Benchmark for Ca2Ir3Al9 (Cmcm)

### Volume
| source | value | notes |
|---|---|---|
| r2SCAN | 16.85 Å³/atom | calculated |
| measured | 16.87 Å³/atom | 293 K, diffraction |